Calculations on S3 Si1 Tl2 in P-1, triclinic with derived from HSE06, and from the study of self-trapping (r²SCAN+rVV10, with the carrier's self-interaction removed), with any spin-orbit correction yield a calculated conduction band minimum relative to the small hole polaron level, with any spin-orbit correction to E_g of 1.78 eV.
With r²SCAN, from the Fermi surface, we obtain for Al5 Co1 Mn1 in P4/mmm, tetragonal an average plasma frequency ω_p of 5.13 eV.
With r²SCAN+D4, we obtain for the (0001) face of As2 Hg1 in P-3m1, trigonal a surface energy σ of 0.16 J/m^2.
Calculations on La3 Ni2 Sn3 in Cmcm, orthorhombic with r²SCAN+rVV10 yield a ΔH_f of -0.72 eV per atom.
Calculations on the (010) face of ordered Cu2Cd0.875Zn0.125SiS4 in Cm, monoclinic with r2SCAN yield a surface energy σ of 0.64 J/m^2.
Calculations on Hg1 Y1 in Pm-3m, cubic with r²SCAN+rVV10 yield a shear modulus of elasticity of 32 GPa and an elastic modulus (E) of 85 GPa.
With r²SCAN+rVV10, we obtain for As4 C1 Cd2 Si1 in I-4, tetragonal a ρ of 5.61 g/cm³, an energy relative to competing phases of 366 meV atom⁻¹ and a cohesive energy of 3.24 eV per atom.
Calculations on the (112) face of Co4 Fe3 Ge1 in P4/mmm, tetragonal with RPBE yield an adsorption energy of atomic nitrogen at the GGA-RPBE level of -0.36 eV.
With HSE06, we obtain for spinel silver molybdate a mean atomic volume of 14.8 A^3/atom. In experiments on Ag2MoO4 (Fd-3m), the volume is 14.45 Å³/atom (298 K, diffraction).
With r2SCAN, we obtain for the (10-11) surface of Ca2Pd3Cu in R-3m a surface energy σ of 1.16 J/m^2.
With r2SCAN, we obtain for H in an interstitial position in In2 Pt3 in P6_3/mmc, hexagonal a binding energy of a single interstitial H atom of -0.27 eV, a relaxation volume of one H interstitial of 4.5 Å^3 and a total magnetic moment of the cell with one extra H atom relative to the pristine cell of 0.00 μ_B.
Calculations on rhombohedral aluminum carbide with r2SCAN yield a calculated smallest valence-to-conduction band separation at the same k-point of 2.38 eV.
Calculations on a dilute La dopant in Co1 Hf2 Si2 in C2/m, monoclinic with r2SCAN yield a dilute heat of solution of La of 0.90 eV, an enthalpy of solution of La at saturation of 2.08 eV and a change in supercell volume due to one La atom of 14.0 Å^3.
Calculations on Np1 O12 Sc6 in R-3, rhombohedral with r2SCAN yield a degree of elongation of the equilibrium particle shape of 1, a degree of flatness of the equilibrium particle shape of 1.24, a Wulff area fraction of the main facet family of 45 %, a ⟨γ⟩_Wulff of 1.14 J/m^2, a formation energy of a 5 nm nanoparticle of -3.576 eV per atom and a Wadell sphericity of the Wulff polyhedron of 0.88.
Calculations on Au2 Ca1 Y3 in Pmc2_1, orthorhombic with r2SCAN yield a mean atomic volume of 26.9 A^3/atom.
With r2SCAN, we obtain for the (10-13) face of B2 Gd3 Ni7 in P6_3/mmc, hexagonal a surface energy σ of 1.73 J/m^2.
Calculations on As1 Ce1 N1 Ru1 in P4/nmm, tetragonal with r2SCAN yield a relative area of the {001} form in the equilibrium morphology of 11.7 %.
With r²SCANh, we obtain for Ge8 Mg16 P32 Sn7 Ti1 in I-4, tetragonal a calculated electronic band gap of 1.83 eV.
Calculations on Rh1 Sc1 Te1 in F-43m, cubic with r²SCAN+rVV10 yield a mean atomic volume of 20.4 A^3/atom.
Calculations on Cu9 Si2 Y1 in I4_1/amd, tetragonal with r2SCAN yield a bulk modulus K of 144 GPa.
Calculations on Ga15 Os1 Se40 in P1, triclinic with r²SCAN+rVV10 yield a bulk modulus K of 19 GPa.
Calculations on the (110) face of La3 Ni6 Si2 in Im-3m, cubic with r2SCAN (remark: on the LaNiSi side of (110), N next to La, H to La and Si) yield a r2SCAN dissociative adsorption energy of NH3 (adjacent fragments) of -2.03 eV.
Calculations on In6 O12 W1 in R-3, rhombohedral with r²SCANh yield a calculated smallest valence-to-conduction band separation at the same k-point of 3.64 eV, a calculated band gap with SOC of 3.62 eV, a ρ of 7.63 g/cm³ and an energy relative to competing phases of 8 meV atom⁻¹.
Calculations on Ca2 Ga1 Ge1 N1 in P2_1/m, monoclinic with HSE06 yield a calculated smallest valence-to-conduction band separation at the same k-point of 1.29 eV and a calculated band gap with SOC of 0.41 eV.
With r2SCAN, we obtain for the (001) face of Hf4 N4 V1 in I4/m, tetragonal a surface energy σ of 1.68 J/m^2.
With r²SCAN+rVV10, we obtain for ilmenite cadmium metastannate a ρ of 7.20 g/cm³, an energy relative to competing phases of 7 meV atom⁻¹ and a cohesive energy of 4.38 eV per atom. In the lab, CdSnO3 (perovskite type, Pnma) shows a density of 7.615 g/cm³ (X-ray cell volume).
Calculations on the (111) face of In1 Ni1 Sb1 in F-43m, cubic with RPBE (remark: relaxed again to a volume 8% larger than its try's) yield an adsorption energy of atomic hydrogen at the GGA-RPBE level of 0.17 eV, a DFT-RPBE OH adsorption energy of 0.34 eV and a ΔE(*H) − ΔE(*OH) (GGA-RPBE) of -0.17 eV.
Calculations on Ca4 N2 S1 in Pnma, orthorhombic with r²SCAN+rVV10 yield a ΔH_f of -1.47 eV per atom.
Calculations on the (310) face of antiperovskite Sc3PbB with r²SCAN+rVV10 yield a surface energy σ of 1.82 J/m^2.
Calculations on 6H-BTO with HSE06 yield a calculated smallest valence-to-conduction band separation at the same k-point of 3.36 eV, a calculated band gap with SOC of 3.36 eV, a ρ of 5.92 g/cm³ and an energy relative to competing phases of 5 meV atom⁻¹. Experiment gives it a density of 5.806 g/cm³ (hexagonal). Experiment gives BaTiO3 (P4mm) a smallest direct gap of 3.05 eV (298 K, optical absorption). Experiment gives BaTiO3 (tetragonal, P4mm) a band gap of 3.3 eV.
Calculations on the (100) face of ordered Cs2Mg0.125Hg0.875IBr3 in Cm, monoclinic with r2SCAN yield a surface energy σ of 0.09 J/m^2.
With the study of a defect in HSE06 (with r²SCAN+rVV10's lattice and size correction), we obtain for a Sn-on-Sb substitution in Bi1 Sb1 Se3 in Pnma, orthorhombic a HSE06 donor ionization energy of 0.83 eV, an E_A − E_VBM of the defect (HSE06) of 0.60 eV and a HSE06-calculated depth ΔE of the deepest defect level from the closer of E_c and E_v of 0.60 eV.